First-principles data

formula; space group; case; experiment; theory; work function Φ [eV]
BiHf3N2; P63/mmc; (0001) surface; -; r²SCAN; 4.51
ReZrSi; P6̄2m; (101̄0) facet; -; r²SCAN; 3.99
CoMn₃V₂Ti₂; R3̄m; (011̄5) facet; -; r²SCAN; 4.08
Cu₄Ac₃Si₄; P4̄m2; (113) facet; -; r²SCAN; 3.26
PtPrSb; P6̄m2; (0001) facet; -; r²SCAN; 1.86
Ca2TaO4; Pbca; (001) surface; -; r²SCAN; 2.91
Ge₃Te₄; R3̄m; (0001) facet; -; r²SCAN+rVV10; 4.92
Mn2Al2Si; P4/nmm; (112) surface; -; r²SCAN; 4.51
LaMgGe; Cmcm; (010) surface; -; r²SCAN; 2.45
ReV₂; I4/mmm; (103) facet; -; r²SCAN; 4.84
Pb₃Te₄; R3̄m; (112̄3) facet; -; r²SCAN+rVV10; 4.69
Rh₂SrGe₂; I4/mmm; (103) facet; -; r²SCAN; 3.77
TiVB3; Cmcm; (131) surface; -; r²SCAN; 4.57
C40 TaSi₂; -; (101̄2) facet; TaSi2 (P6422): work function = 4.75 eV; r²SCAN; 4.87
Sn₄Hf₅; P6₃/mcm; (101̄0) facet; -; r²SCAN; 4.44
Zr₂LaN₃; P3̄m1; (0001) facet; -; r²SCAN; 3.05